Computed values

Zn<sub>4</sub>S<sub>3</sub>O (P-43m)
functional: MACE-MPA-0 (machine-learned potential)
volume per atom: 17.9 A^3/atom

Cu5Al (C2/m)
functional: PBE
ΔH<sub>f</sub>: -0.09 eV atom⁻¹

Ge<sub>2</sub>P<sub>2</sub>Te (P-3m1)
functional: PBE+D3(BJ)
C<sub>33</sub>: 87.80 GPa
C<sub>44</sub>: 3.35 GPa

CoF2 (P42/mnm), under -1.6% of biaxial strain in the (001) plane
functional: PBE
largest single-site spin moment (m<sub>max</sub>): 2.796 Bohr magnetons
experiment: unstrained CoF2 (rutile, P42/mnm): ordered moment = 2.57 μB (powder, for Co, neutron diffraction)

(110) Nb<sub>3</sub>Mo<sub>4</sub> surface (C2/m), 8.7 Å film
functional: PBEsol
density of states N(E) averaged over approximately E<sub>F</sub> ± 0.2 eV: 0.801 states/eV per atom

MgBi<sub>2</sub>TiO<sub>6</sub> (R3), neutral V<sub>Bi</sub> center (site 2 of 2), 30-atom cell
functional: LDA
average outward displacement of the defect's nearest neighbors: 0.213 Å
largest displacement magnitude among host-lattice atoms: 0.459 Å

(11-20) CaCd<sub>2</sub>P<sub>2</sub> surface (P-3m1), 4.3 Å film
functional: PBE+D3
remark: doubtful: it includes the strain energy of another functional's geometry
surface energy γ: 0.95 J m-2

Ga3AlS6 (R3), Pb substituting for Ga (site 2 of 3), 1 in 9
functional: LDA
remark: doubtful
total magnetic moment per cell: 0.250 Bohr magnetons
largest single-site spin moment (m<sub>max</sub>): 0.029 Bohr magnetons

(100) HfSiO<sub>4</sub> surface (I-4m2), 7.5 Å film
functional: PBE
average nearest-neighbor distance: 1.808 Å
height difference between the highest and lowest nuclei in the film: 6.219 Å
minimum atomic pair distance r<sub>min</sub>: 1.639 Å

H4Pb2CuO4Br2 (P4mm)
functional: PBEsol
ΔH<sub>f</sub>: -1.02 eV atom⁻¹

(0001) W<sub>3</sub>Mo surface (R-3m), 4.6 Å film
functional: PBEsol
remark: doubtful: it includes the strain energy of another functional's geometry
surface energy γ: 3.68 J m-2

SiGe<sub>3</sub> (P-4m2)
functional: PBEsol0
remark: doubtful: it includes the strain energy of another functional's geometry
mixing enthalpy (reference states: Si and Ge, both in space group Fd-3m): 11.41 meV per atom

RuCoAl4 (R-3m), (11-20) surface, 8.1 Å film
functional: PBE
workfunction: 4.42 eV

Sc<sub>4</sub>AlInN<sub>6</sub> (Cmmm)
functional: WC
remark: doubtful
directional harmonic mean hole mass ⟨1/m<sub>h</sub>*⟩⁻¹: 0.364 m_0

GeSb2Te4 (R3m)
functional: HSEsol
calculated E<sub>g</sub> (direct): 0.436 eV

Zr<sub>2</sub>V<sub>2</sub>GeSi (P4mm), neutral vanadium self-interstitial, 24-atom cell, from the pure elements
functional: r2SCAN+rVV10
defect formation energy: 4.51 eV

RbFe2As2 (I4/mmm), (101) surface, 7.2 Å film
functional: PBEsol
remark: doubtful
spin polarisation near the Fermi level: -52.40 %

CrSiTe3 (R-3)
functional: rev-vdW-DF2+U
largest single-site spin moment (m<sub>max</sub>): 3.548 Bohr magnetons
experiment: ordered moment = 2.8 μB (rhombohedral van der Waals layered, single crystal, for Cr, 2 K, isothermal magnetization)

HfCo<sub>2</sub> (Fd-3m), neutral V<sub>Co</sub> center, 24-atom cell
functional: PBEsol
average outward displacement of the defect's nearest neighbors: -0.021 Å
largest displacement magnitude among host-lattice atoms: 0.024 Å

SnGeSi<sub>6</sub>O<sub>16</sub> (C2)
functional: PBE
remark: doubtful: it includes the strain energy of another functional's geometry
ΔH<sub>f</sub>: -2.34 eV atom⁻¹

TiSnS<sub>4</sub> (Imma)
functional: PBE
a: 6.982 Å
unit cell dimension b: 7.424 Å
c-axis length: 10.38 Å
density: 3.641 g/cc
average nearest-neighbor distance: 2.482 Å
mean Ti–neighbor distance (6 nearest neighbors): 2.461 Å

ZrTaC<sub>2</sub> (R-3m), neutral H<sub>i</sub> center, 28-atom cell, from the pure elements
functional: r2SCAN
defect formation energy: 1.45 eV

tetragonal MgF<sub>2</sub>, neutral V<sub>Mg</sub> center, 24-atom cell, Mg-rich
functional: r2SCAN+rVV10
remark: doubtful: it includes the strain energy of another functional's geometry
defect formation energy: 14.07 eV

wolframite-type MgWO4 (P2/c)
functional: PBE
a: 4.733 Å
unit cell dimension b: 5.752 Å
c-axis length: 4.981 Å
density: 6.666 g/cc
average nearest-neighbor distance: 1.894 Å
conventional unit cell angle β: 90.67 degrees
experiment: a = 4.689, b = 5.675, c = 4.928 Å (wolframite, powder x-ray diffraction, on the paper's own axes), density = 6.89 g/cm³